| formula | symmetry | case | experiment | functional | remark | result |
|---|---|---|---|---|---|---|
| Ta2Mo5 | R-3m | +2% biaxial strain in the (10-10) plane | - | EAM (force field) | - | energy relative to the unstrained cell 15.50 meV/atom; mean in-plane stress, positive in tension 7.526 GPa |
| BaPtBiO6 | P-31m | - | - | r2SCAN meta-GGA | doubtful | energy relative to the P312 order 12.67 meV/atom |
| YSc₂Te₃ | P3̄m1 | - | - | SCAN+rVV10 | - | density of states within about 0.2 eV of the Fermi level 0.680 states/eV per atom |
| C₄H₁₀N₂O₄ | P2₁2₁2₁ | biaxially strained by -0.5% in the (001) plane | unstrained C4H10N2O4 (P212121): volume = 8.11 Å³/atom (diffraction) | r²SCAN+D3(BJ)-ATM | - | volume 8 Å³ per atom |
| γ-TaNO | - | [100]–[010] shear strain: +0.75% | - | r2SCAN meta-GGA | - | energy relative to the unstrained cell 0.146 meV/atom; shear stress 0.472 GPa |
| Na₂InBiCl₆ | R3 | - | - | DFT-LDA | - | formation energy -1.6 eV per atom |
| C₆H₃F₃ | C2/c | external pressure of 1 GPa | - | rVV10 | - | computed smallest direct gap 4.283 eV |
| GaAlBP3 | Cm | - | - | HSE06 hybrid DFT | - | electron effective mass 0.34 electron masses |